Compound; Symmetry; System; Theory; Result; experiment
ε-Ag3Sn; Pmmn; -2% biaxial strain in the (001) plane; MACE-MPA-0 (machine-learned potential); volume 19.2 Å³/atom; unstrained Ag3Sn (Pmmn): volume 18.49 Å³/atom (diffraction)
dicalcium cuprate (Ca2CuO3); Immm, No. 71; -; MACE-MPA-0 (machine-learned potential); volume 12.9 Å³/atom; volume 12.56 Å³/atom (diffraction)
Al1 B2 Ga1 N4; R3m, No. 160; pressure: 5 GPa; DFT (PBEsol); volume 8.2 Å³/atom; -
double perovskite LiLa2NbO6; -; -; MACE-MPA-0 (machine-learned potential); lowest optical phonon at the zone centre (negative if imaginary) 60.26 cm⁻¹; -